Computed values

- ordered Hf$_{0.5}$Zr$_{0.5}$Ta$_2$ (space group No. 216), substitutional vanadium on the Hf site, 1 in 4: TASK density of states within about 0.4 eV of the Fermi energy 1.268 states/eV per atom, spin polarization P close to the Fermi level -34.43 %, net spin magnetization integrated over the cell 9.834 μ_B, max. atomic spin moment m$_s$ 2.792 μ_B
- CoGa$_3$Hf$_3$ (space group No. 12), (100) surface plane, 9.3 Å film: DFT-PBEsol vacuum work function 3.9 eV
- IrNiSi$_4$ (space group No. 166): SevenNet-l3i5 (machine-learned potential) B$_0$ 140 GPa
- CFe$_2$Ga$_2$Y (space group No. 123), V$_{C}^{×}$, 24-atom cell: MGGAC (remark: doubtful: the cells may be in different spin or electronic states, so their differences needn't come from the stated change) density of states within about 0.4 eV of the Fermi energy 0.442 states/eV per atom, net spin magnetization integrated over the cell 17.09 μ_B
- YScAuAg (space group F-43m): DFT-r2SCAN density of states within about 0.2 eV of the Fermi energy 0.631 states/eV per atom, average Fermi velocity 4.669 10⁵ m/s
- D03 triiron silicide: DFT-r2SCAN (remark: doubtful) stiffness matrix element C44 133.5 GPa, ν (Hill average) 0.365, speed of sound (longitudinal, polycrystalline) 5.861 km s⁻¹, transverse sound velocity v$_t$ of the polycrystalline aggregate 2.702 km s⁻¹, Debye temperature from elastic constants 406.2 K; vs expt.: C44 = 135 GPa (single crystal, 293 K, ultrasonic), Debye temperature = 501 K (from elastic constants at 0 K)
- Hf5In (space group P4/mmm): DFT-PBEsol formation energy per atom -0.1 eV atom⁻¹
- MgNi$_4$Ti (space group No. 216), Cu$_{Ni}$, 1 in 16: DFT-r2SCAN a-axis lattice constant 6.684 Å, average distance from the dopant site to its 6 nearest neighbors 2.372 Å, volumetric strain based on volume per atom 0.586 %